[hybrid DFT (HSE06)] intermetallic VWIrPt (Pmmm), on the lattice of VWIrNi: calculated band gap = 0.00 eV
[PBEsol+D3(BJ)] AgAlSe2 (P-4m2): calculated band gap = 0.75 eV [lab value: AgAlSe2 (I-42d): band gap = 2.55 eV]
[r2SCAN+rVV10] intermetallic Sc₃GaPb (Pm3̄m): calculated band gap = 0.00 eV
[r2SCAN+D3(BJ)] YSeI (Pmmn): calculated band gap = 2.60 eV